First-principles data

Ni2Co3Si10 in C2/m, -1% uniaxial deformation along [100] / GGA-PBEsol / volume per atom 12.6 Å³/atom
elemental selenium in P3121, under biaxial strain of +1.5% in the (0001) plane / LDA / volume per atom 23.3 Å³/atom [lab value: unstrained Se (P3121): volume 26.10 Å³/atom (diffraction)]
Zn2HfSr in P4/mmm, +2% uniaxial deformation along [001] / GGA-PBE / volume per atom 22.7 Å³/atom
ordered Zr0.125Hf0.875Si in Pmmm, P = 8 GPa / GGA-PBEsol / volume per atom 16.1 Å³/atom
Mg2Cd2S3Se in P3m1 / MACE-MPA-0 (machine-learned potential) / volume per atom 25.8 Å³/atom
Al2SbCl in P-6m2 / rev-vdW-DF2 / volume per atom 26.7 Å³/atom
Si5C in I-4m2, -1% uniaxial deformation along [001] / r²SCAN / volume per atom 16.4 Å³/atom
In3Au3N2As2 in P4mm / GGA-PBE / volume per atom 20.6 Å³/atom